First-principles data

At the HSE level, cubic KRbCrF₆ (F4̄3m) shows a largest spin moment on one atom of 2.062 μB. According to r²SCAN, Sb substituting for Te (next to 3 Cd and 1 Mg) in MgCdTe2 (P3m1) (1 in 18) has a largest spin moment on one atom of 0.193 μB. At the DFT-LDA level, a neutral Cd vacancy in trigonal MgCdZn₂S₄ (P3m1) (biaxially strained by +1.5% in the (0001) plane, cell of 32 atoms) shows a largest spin moment on one atom of 0.000 μB. According to HSEsol, a nanosheet of rhombohedral GeCr₂SiSe₆ (R3) (thickness of 2 layers) has a largest spin moment on one atom of 3.112 μB. According to DFT-LDA, a neutral Mo vacancy (next to 3 S and 3 Te) in trigonal Mo₂S₃Te (P3m1) (24-atom simulation cell) has a largest spin moment on one atom of 0.000 μB. At the GGA-PBEsol level, manganese metagermanate ilmenite shows a largest spin moment on one atom of 4.279 μB. As measured, it has an ordered moment of 4.6 μB (for Mn, at 4.2 K, by neutron diffraction, on a powder). According to GGA-PBEsol, N incorporated on the O sublattice (next to 1 Ge and 2 Si) in orthorhombic GeSiO₄ (Cmmm) (6.25% N doping, +2% biaxial strain in the (001) plane ({001} in the parent tetragonal cell)) (remark: doubtful) has a largest spin moment on one atom of 0.295 μB. At the GGA-PBEsol level, Nb substituting for Hf (site 1 of 2) in Hf3ZrO8 (Amm2) (1 in 6) (remark: doubtful: two programs disagree under PBEsol) shows a largest spin moment on one atom of 0.725 μB. At the SCAN level, a sheet of MnBiSbTe4 (R3m) (2 layers) shows a largest spin moment on one atom of 4.309 μB. At the r²SCAN level, GdPtBi (F-43m) shows a largest spin moment on one atom of 7.039 μB. In the lab, GdPtBi (F-43m) shows an ordered moment of 7.6 μB (half-Heusler (MgAgAs type), for Gd, 0 K, neutron powder diffraction). At the HSE level, NiAs-type CrTe (P63/mmc) shows a largest spin moment on one atom of 3.959 μB. As measured, it has an ordered moment of 2.45 μB (NiAs type, for Cr). According to GGA-PBE, Ti incorporated on the Lu sublattice in rhombohedral LuAP (R3m) (on 1 of 7 sublattice sites) has a largest spin moment on one atom of 0.827 μB. At the RPBE level, a neutral Y antisite on the Ta site in M'-yttrium tantalate (P2/c) (24-atom simulation cell) shows a largest spin moment on one atom of 0.477 μB. At the GGA-PBE level, a neutral Hf vacancy in t-hafnium oxide (biaxially strained by +1% in the (001) plane, cell of 24 atoms) (remark: doubtful) shows a largest spin moment on one atom of 0.629 μB. According to r2SCAN+rVV10, tetragonal rutile vanadium dioxide(100) surface (film 9.1 angstroms in thickness) (remark: doubtful: differences from other cells or methods may come from unequal k-meshes, smearings or other settings) has a largest spin moment on one atom of 1.110 μB. At the PBEsol+U level, a film, in (112̄0) orientation, of NaCrSe₂ (about 8 Å thick, orientation given in the ordered crystal's axes, with copper in place of the outermost sodium) shows a largest spin moment on one atom of 3.598 μB. According to r²SCAN, a neutral N vacancy (site 8 of 8) in monoclinic GeSi₅N₈ (Pm) (28-atom simulation cell) (remark: doubtful) has a largest spin moment on one atom of 0.123 μB. According to r²SCAN, N incorporated on the O sublattice (site 5 of 5) in tetragonal Ba₄Zr₂HfTiO₁₂ (I4mm) (with 8.33% nitrogen) (remark: doubtful) has a largest spin moment on one atom of 0.534 μB. According to GGA-PBEsol, cubic Cs₂MnHgF₆ (Fm3̄m) has a largest spin moment on one atom of 2.454 μB. At the GGA-PBE level, tetragonal MnGaGe(001) surface (P4/nmm) (film 5.9 angstroms in thickness) shows a largest spin moment on one atom of 2.303 μB. According to DFT-LDA, triclinic MnAlO₃ (P1̄) has a largest spin moment on one atom of 3.428 μB. According to r2SCAN+rVV10, a sheet of VSn2S3Se3 (Cm) (1 layer) has a largest spin moment on one atom of 1.229 μB. At the LDA+U level, Mg2FeNiF8 (Immm) shows a largest spin moment on one atom of 3.639 μB. According to SCAN, Heusler FeCo2Ge (Fm-3m) has a largest spin moment on one atom of 3.079 μB. At the HSE level, a nanosheet of rhombohedral chromium tribromide (thickness of 2 layers) shows a largest spin moment on one atom of 3.107 μB. According to GGA-PBEsol, cubic Rb₂MoAgCl₆ (Fm3̄m) has a largest spin moment on one atom of 2.387 μB. At the GGA-PBEsol level, a (001)-oriented surface of tetragonal potassium tetrafluoromanganate(II) (I4/mmm) (film 19.7 angstroms in thickness) shows a largest spin moment on one atom of 4.112 μB. At the GGA-PBEsol level, trigonal CrCdSTe(112̄0) surface (P3m1) (film 3.8 angstroms in thickness) shows a largest spin moment on one atom of 3.309 μB. According to rVV10, monoclinic FeNiI₄ (P2₁/m) has a largest spin moment on one atom of 3.416 μB. According to PBE+D4, a neutral Cl-on-As antisite in Ca2AsCl (P3m1) (under +1.5% of biaxial strain in the (0001) plane (on the ordered crystal's own axes), 36-atom cell) has a largest spin moment on one atom of 0.000 μB. At the DFT-LDA level, rhombohedral TiGaCl₆ (R3) shows a largest spin moment on one atom of 0.599 μB. According to GGA-PBEsol, a neutral Ti vacancy (site 2 of 2) in orthorhombic ZrTi₃O₈ (C222) (36-atom simulation cell) (remark: doubtful) has a largest spin moment on one atom of 0.805 μB.